Simulation summary

| Crystal | Space group | System | Method | Remark | top zone-centre optical mode [1/cm] | observed |
|---|---|---|---|---|---|---|
| Zn4S2SeTe | I-42m | - | DFT-r2SCAN | without LO-TO splitting | 293 | - |
| SrO4Br2 | Ccce | - | rVV10 | without LO-TO splitting | 685 | - |
| trigonal NaGeO6I | P312 | -3% biaxial strain in the (0001) plane | AM05 | without LO-TO splitting | 717 | - |
| MgNi2Al | P4/mmm | +2.25% uniaxial strain along [110] | DFT-r2SCAN | without LO-TO splitting | 334 | - |
| orthorhombic intermetallic Ti4Co3Cu | Pmmm | - | EAM (force field) | without LO-TO splitting | 306 | - |
| tetragonal intermetallic NiCu4 | I4/m | -1.2% biaxial strain in the (001) plane | PET-OMAD-S (machine-learned potential) | without LO-TO splitting | 250 | - |
| orthorhombic ZnB2O4 | Cccm | - | DFT-r2SCAN | without LO-TO splitting | 1247 | - |
| ZrPbO4 | I41md | - | DFT-PBEsol | without LO-TO splitting | 716 | - |
| monoclinic ordered AuAlSe1.5Te0.5 | C2 | - | DFT-r2SCAN | without LO-TO splitting | 365 | - |
| tetragonal Fr2PIBr4 | I4mm | - | DFT-r2SCAN | without LO-TO splitting | 329 | - |
| rhombohedral iron gold fluoride (FeAuF6) | R-3 | -1.6% biaxial strain in the (10-10) plane | DFT-PBEsol | without LO-TO splitting | 510 | - |
| monoclinic cesium potassium tin oxide (CsKSn2O3) | C2 | - | DFT-PBEsol | without LO-TO splitting | 639 | - |
| tetragonal ordered Mg0.4Cd0.6Se | I-4m2 | - | DFT-PBEsol | without LO-TO splitting | 311 | - |
| PbBiVO5 | P-1 | at 7.5 GPa | DFT-PBEsol | without LO-TO splitting | 861 | - |
| Y2SbO2 | I4/mmm | - | DFT-PBEsol | without LO-TO splitting | 545 | - |
| hexagonal scandium gallium aluminum germanide (Sc3GaAl3Ge2) | P-62m | - | DFT-PBEsol | without LO-TO splitting | 303 | - |
| monoclinic SiO2 | C2 | -2.4% biaxial strain in the (010) plane, other dimensions held | SevenNet-0+D3(BJ) (machine-learned potential) | without LO-TO splitting | 1175 | unstrained SiO2 (P42/mnm): highest zone-centre phonon = 966.2 cm⁻¹ (Raman) |
| Ba2Tl2O5 | Ima2 | +2.4% biaxial strain in the (001) plane | DFT-PBEsol | without LO-TO splitting | 538 | - |
| rhombohedral silver zirconium chloride (Ag2ZrCl6) | R-3 | - | DFT-PBEsol | without LO-TO splitting | 319 | - |
| rhombohedral yttrium copper selenide (YCuSe2) | R-3m | - | optPBE-vdW | without LO-TO splitting | 298 | - |
| Mg2HgZnTe4 | Pmm2 | +1.6% biaxial strain in the (100) plane, other dimensions held | DFT-PBEsol | without LO-TO splitting | 251 | - |
| rhombohedral ordered AlAs0.5Sb0.5 | R3m | - | MACE-MPA-0 (machine-learned potential) | without LO-TO splitting | 332 | - |
| monoclinic magnesium carbide (Mg2C3) | C2/m | +3% biaxial strain in the (100) plane, other dimensions held | HISS | without LO-TO splitting | 1728 | - |
| wolframite-type MgMoO4 | - | -2.4% biaxial strain in the (001) plane | DFT-PBEsol | without LO-TO splitting | 907 | - |
| F | R-3m | at 1.5 GPa | BLYP+D3 | without LO-TO splitting | 907 | - |
| monoclinic Sc4AsSb2Bi | P2/m | -3.6% biaxial strain in the (001) plane | PET-OMAD-S (machine-learned potential) | without LO-TO splitting | 262 | - |
| hexagonal rubidium phosphide (Rb3P) | P63/mmc | - | BLYP | without LO-TO splitting | 156 | - |
| pyrochlore Lu2Hf2O7 | Fd-3m | - | DFT-r2SCAN | without LO-TO splitting | 811 | - |
| 2H-WSe2 | P63/mmc | +6.75% shear strain between [1-100] and [11-20] | rev-vdW-DF2 | without LO-TO splitting | 299 | unstrained WSe2 (P63/mmc): highest zone-centre phonon = 310 cm⁻¹ (resonant Raman scattering) |
| orthorhombic B4PAsSb2 | Pmm2 | at 3 GPa | DFT-r2SCAN | without LO-TO splitting | 724 | - |
| Y2SbSe | P4/mmm | - | DFT-r2SCAN | without LO-TO splitting | 207 | - |
| HfTiCu | P4/nmm | - | MACE-MPA-0 (machine-learned potential) | without LO-TO splitting | 262 | - |